- PrLuSe3 (space group #63): BEEF-vdW lattice parameter a 4.069 Å, unit cell dimension b 13.244 Å, c-axis lattice parameter 10.050 Å [observed: a = 4.005, b = 12.996, c = 9.865 Å (single crystal, 193 K, single-crystal X-ray diffraction, on the paper's own axes)]
- EuGa2Se4 (space group #70): optB88-vdW lattice parameter a 12.929 Å, unit cell dimension b 21.360 Å, c-axis lattice parameter 21.515 Å [observed: a = 12.736, b = 21.336, c = 21.579 Å (diffraction, on the paper's own axes)]
- chalcanthite (CuSO4·5H2O): rVV10 lattice parameter a 6.009 Å, unit cell dimension b 6.045 Å, c-axis lattice parameter 10.717 Å, unit cell angle ∠(b, c) 77.44 degrees, lattice parameter β 82.39 degrees, angle between the a and b axes 72.82 degrees [observed: a = 5.968, b = 6.096, c = 10.637 Å (single crystal, 100 K, single-crystal X-ray diffraction, on the paper's own axes)]
- Mg2Si (space group Fm-3m): DFT (PBE) lattice parameter a 6.368 Å [observed: a = 6.35 Å (anti-fluorite, 298 K)]
- CsCuS6 (space group P-1): r2SCAN0 lattice parameter a 7.296 Å, unit cell dimension b 10.813 Å, c-axis lattice parameter 11.256 Å, unit cell angle ∠(b, c) 74.47 degrees, lattice parameter β 85.14 degrees, angle between the a and b axes 78.34 degrees
- gurimite (barium orthovanadate): MS2 lattice parameter a 5.780 Å, c-axis lattice parameter 21.307 Å [observed: a = 5.78, c = 21.34 Å (single crystal, 298 K)]
- NaLuS2 (space group R-3m): hybrid DFT (HSE06) lattice parameter a 3.898 Å, c-axis lattice parameter 19.907 Å [observed: a = 3.891 Å (X-ray diffraction)]
- spinel cobaltosic oxide: revTPSS lattice parameter a 8.060 Å [observed: a = 8.11 Å (spinel)]
- Mg2Pb (dimagnesium plumbide) (space group #225): LAK lattice parameter a 6.935 Å [observed: a = 6.836 Å (antifluorite, 298 K)]
- 211 MAX phase chromium aluminium carbide: DFT (r2SCAN) lattice parameter a 2.853 Å, c-axis lattice parameter 12.796 Å [observed: a = 2.859, c = 12.814 Å (hexagonal 211 MAX phase, ceramic, low-incidence XRD)]
- BaEu2ZnO5 (space group #62): DFT (LDA) lattice parameter a 12.285 Å, unit cell dimension b 5.673 Å, c-axis lattice parameter 7.057 Å [observed: a = 12.536, b = 5.791, c = 7.179 Å (diffraction, on the paper's own axes)]
- A15 V3Ir (space group Pm-3n): SCAN lattice parameter a 4.734 Å [observed: a = 4.79 Å (A15)]
- perovskite gadolinium scandium oxide: r2SCANh lattice parameter a 5.741 Å, unit cell dimension b 7.933 Å, c-axis lattice parameter 5.473 Å [observed: a = 5.745, b = 7.931, c = 5.481 Å (orthorhombic perovskite, Pnma setting, powder X-ray diffraction, on the paper's own axes)]
- NdTe2 (neodymium ditelluride) (space group #129): r2SCAN+D3 lattice parameter a 4.494 Å, c-axis lattice parameter 9.079 Å [observed: a = 4.413, c = 9.026 Å (diffraction)]
- full-Heusler Co2FeGe: vdW-DF2 lattice parameter a 5.889 Å [observed: a = 5.743 Å (powder X-ray diffraction)]
- natrotantite (Na2Ta4O11): vdW-DF2 lattice parameter a 6.363 Å, c-axis lattice parameter 37.380 Å [observed: a = 6.209, c = 36.619 Å (diffraction)]
- Pb3(B3O7)(NO3) (space group #62): BLYP (remark: it relaxed far from the starting structure) lattice parameter a 10.908 Å, unit cell dimension b 8.352 Å, c-axis lattice parameter 11.493 Å [observed: a = 10.348, b = 7.891, c = 11.212 Å (293 K, diffraction, on the paper's own axes)]
- CeB6 (space group Pm-3m): HSEsol lattice parameter a 4.108 Å [observed: a = 4.138 Å (165 K, diffraction)]
- antifluorite dipotassium selenide (space group #225): RPBE lattice parameter a 7.916 Å [observed: a = 7.692 Å (antifluorite)]
- cementite (triiron carbide): vdW-DF3-opt2 lattice parameter a 4.978 Å, unit cell dimension b 6.693 Å, c-axis lattice parameter 4.428 Å [observed: a = 5.085, b = 6.736, c = 4.514 Å (4 K, diffraction, on the paper's own axes)]
- AlOCl (aluminum chloride oxide) (space group #59): MS2 lattice parameter a 3.141 Å, unit cell dimension b 3.623 Å, c-axis lattice parameter 8.309 Å [observed: a = 3.61, b = 3.62, c = 7.67 Å (diffraction, on the paper's own axes)]
- antifluorite dipotassium monosulfide: r2SCAN+D4 lattice parameter a 7.382 Å [observed: a = 7.39 Å (fluorite, X-ray diffraction)]
- ZnB12O14(OH)10 (space group #14): vdW-DF3-opt2 lattice parameter a 11.473 Å, unit cell dimension b 8.562 Å, c-axis lattice parameter 8.668 Å, lattice parameter β 102.54 degrees
- matlockite-type strontium chloride fluoride: DFT (PBEsol) lattice parameter a 4.086 Å, c-axis lattice parameter 6.912 Å [observed: a = 4.126, c = 6.958 Å (diffraction)]
- LuCo3 (space group #166): r2SCAN+D3 lattice parameter a 4.938 Å, c-axis lattice parameter 23.503 Å [observed: a = 4.955, c = 24.101 Å (PuNi3 type, X-ray diffraction)]
- Th2Se5 (space group #60): DFT (PBE) lattice parameter a 8.018 Å, unit cell dimension b 10.779 Å, c-axis lattice parameter 8.020 Å [observed: a = 7.922, b = 10.716, c = 7.938 Å (diffraction, on the paper's own axes)]
- CdI2-type manganous iodide: DFT (r2SCAN) lattice parameter a 4.157 Å, c-axis lattice parameter 7.127 Å [observed: a = 4.15 Å (CdI2 type)]
- Li3N (space group P6/mmm): DFT (PBE) lattice parameter a 3.635 Å, c-axis lattice parameter 3.870 Å [observed: a = 3.665, c = 3.89 Å (Li3N type, hP4)]
- calcite-type GaBO3 (space group R-3c): hybrid DFT (HSE06) lattice parameter a 4.568 Å, c-axis lattice parameter 14.237 Å [observed: a = 4.566, c = 14.176 Å (100 K, diffraction)]
- orthorhombic zinc germanium dinitride (space group #33): rev-vdW-DF2 lattice parameter a 5.478 Å, unit cell dimension b 6.453 Å, c-axis lattice parameter 5.223 Å [observed: a = 6.44, b = 5.467, c = 5.191 Å (ordered orthorhombic, wurtzite-derived, Pna21 setting, x-ray diffraction, on the paper's own axes)]
- Cs2HgSn3S8 (space group #19): LAK lattice parameter a 7.844 Å, unit cell dimension b 12.614 Å, c-axis lattice parameter 18.339 Å [observed: a = 7.667, b = 12.341, c = 17.901 Å (293 K, diffraction, on the paper's own axes)]
- rock-salt europium monotelluride: rev-vdW-DF2 lattice parameter a 6.464 Å [observed: a = 6.6 Å (NaCl type, 298 K)]